First-principles data

| Crystal | Symmetry | observed | Functional | Volume [Å³ per atom] |
|---|---|---|---|---|
| As2O5 | C2/c | As2O5 (P212121): volume 12.07 Å³/atom (diffraction) | r²SCAN | 11 |
| LuBiCl6 | P312 | - | HSE06 | 36 |
| SrCaRu4As4 | C2/m | - | r²SCAN | 19 |
| Ac4Cu3IrO12 | C2/m | - | r²SCAN | 13 |
| Cu5O6 | C2/m | - | r2SCAN+rVV10 | 10 |
| La2GeTe | R-3m | - | PBE | 33 |
| CaY3H6 | R-3m | - | r²SCAN | 15 |
| Sr2VWO6 | P21/c | - | r2SCAN+U | 12 |
| Rb7Ni2F11 | I4/mmm | - | r2SCAN+U | 18 |
| LiZnAsO3 | P-1 | - | r²SCAN | 13 |
| LiIrNbO6 | P42nm | - | r²SCAN | 11 |
| K2LiV3O9 | Pna21 | - | r2SCAN+U | 15 |
| CsZn2PS | I4mm | - | r2SCAN+rVV10 | 24 |
| Sr2Pt | Pnnm | - | PBE | 38 |
| YRh5 | F-43m | YRh5 (P6/mmm): volume 16.38 Å³/atom (diffraction) | PBE | 16 |
| CsKAu2Cl6 | I-4m2 | - | r2SCAN+rVV10 | 28 |